Within Stillinger-Weber (force field), wurtzite ZnSe [P63mc] (+1.6% uniaxial strain along [0001]) is found to have a mean atomic volume of 22.9 Å³ per atom. In experiments on unstrained ZnSe (P63mc), the volume is 22.39 Å³/atom (diffraction). LaBN2 [#2] (under biaxial strain of -1.5% in the (010) plane) was studied in PBEsol, where its mean atomic volume equals 12.2 Å³ per atom. Experiment gives unstrained LaBN2 (P-1) a volume of 12.64 Å³/atom (diffraction).